PBEsol run on cubic CaSiO₃ perovskite finished: Poisson's ratio (Hill average) = 0.217, longitudinal speed of sound in a polycrystal = 10.31 km/s, transverse speed of sound in a polycrystal = 6.200 km/s, elastic Debye temperature = 973.8 K; vs experiment: CaSiO3 (wollastonite, P-1): longitudinal speed of sound = 7.48 km/s, transverse speed of sound = 4.26 km/s, Debye temperature = 594 K (from elastic constants)
PBE run on ordered NiGe₀.₅Si₀.₅ in Pmm2, #25, +1.6% uniaxial strain along [100] finished: volume = 13 Å³ per atom
GFN1-xTB (tight binding) run on gamma-CuBr, +2% biaxial strain in the (111) plane, other dimensions held finished: energy relative to the unstrained cell = 6.651 meV/atom, mean in-plane stress, positive in tension = 2.086 GPa
B3LYP run on rhombohedral BaTiO₃ finished: calculated smallest direct gap = 4.819 eV; vs experiment: BaTiO3 (tetragonal, P4mm): smallest direct gap = 3.05 eV (single crystal, 298 K, from k^2 extrapolation, optical absorption edge)
rSCAN run on ordered Ga₀.₅Al₀.₅As₀.₇₅Sb₀.₂₅ in Pm, #6, on the lattice of Ga2Al2P3Sb finished: calculated band gap = 0.9 eV
Tersoff (force field) run on wurtzite ZnO, -3% biaxial strain in the (0001) plane (remark: without LO-TO splitting) finished: highest zone-center phonon = 661 cm⁻¹; vs experiment: ZnO (P63mc): highest zone-centre phonon = 552 cm⁻¹ (the silent B1 mode, at 10 K, by inelastic neutron scattering, on a single crystal)
PBEsol run on C3 Hf1 Nb4 in P6₃/mmc, #194, +3% biaxial strain in the (0001) plane finished: density of states within about 0.4 eV of the Fermi level = 0.636 states/eV per atom, energy relative to the unstrained cell = 33.33 meV/atom, mean in-plane stress, positive in tension = 13.18 GPa
PBEsol run on Cu6 S5 Se1 in P3m1, #156 finished: formation energy = -0.2 eV per atom
Tersoff (force field) run on SiGe in P3m1 finished: elastic constant C44 = 50.13 GPa
PBEsol run on NiFe in R-3m finished: density of states within about 0.2 eV of the Fermi level = 0.897 states/eV per atom, mean Fermi velocity = 3.524 10⁵ m/s, spin polarisation near the Fermi level = -49.02 %, largest spin moment on one atom = 2.441 μB, energy relative to the CsCl type structure = -94.95 meV/atom; vs experiment: NiFe (alloy, Fm-3m): ordered moment = 2.6 μB (for Fe, neutron diffuse scattering)
r2SCAN run on As1 P1 Sn1 Zn1 in Pmm2, #25, +1% uniaxial strain along [010] finished: calculated band gap = 0.4 eV
PBEsol run on ordered Mg₀.₁₂₅Cd₀.₃₇₅Zn₀.₅O in P3m1, #156, +2% biaxial strain in the (0001) plane finished: lattice constant a = 6.853 Å, lattice constant c = 5.362 Å, density = 5.718 g/cm³, mean distance to the nearest neighbour = 2.013 Å, shortest distance from Zn to its first shell of neighbours = 1.959 Å, longest distance from Zn to its first shell of neighbours = 2.054 Å
revPBE run on Ga1 N4 Y3 in P4̄3m, #215 finished: volume = 17 Å³ per atom
PET-OMAD-S (machine-learned potential) run on C2 Nb1 Si1 in P6₃mc, #186, at 8 GPa finished: volume = 12 Å³ per atom
GLLB-SC run on In2GaAlS6 in Cm, +3% biaxial strain in the (010) plane, other dimensions held finished: calculated band gap = 2.2 eV
PBE run on calcite-type ZnCO₃, -1% biaxial strain in the (10-10) plane (remark: doubtful) finished: strain normal to the (10-10) plane = 0.742 %
PBEsol run on Ga1 Ge2 Sc1 Te5 in P3m1, #156 finished: density of states within about 0.2 eV of the Fermi level = 0.399 states/eV per atom
PBE run on O6 Si2 Zr1 in C2, #5 finished: hole mass (harmonic mean over directions) = 4.180 m_e
GW (G₀W₀@PBE) run on Al2 Ga1 P3 in P3m1, #156 finished: calculated band gap = 2.2 eV
HSE06@PBE run on ZrPI, sheet (remark: doubtful) finished: ionization energy = 6.8 eV
CHGNet 0.3.0 (machine-learned potential) run on Mo1 Si6 W2 in C222, #21 finished: lowest optical phonon at the zone centre (negative if imaginary) = 45.11 cm⁻¹
MACE-MPA-0 (machine-learned potential) run on ZrSe2 in Fm-3m finished: volume = 24 Å³ per atom
PBE+D3(BJ) run on ordered W₀.₅Mo₀.₅SSe in P6̄m2, #187, +1% uniaxial strain along [1-100] finished: mean transverse strain = -0.170 %
GFN1-xTB (tight binding) run on Mo1 S5 Zr1 in I4mm, #107, at 6 GPa finished: density of states within about 0.2 eV of the Fermi level = 0.494 states/eV per atom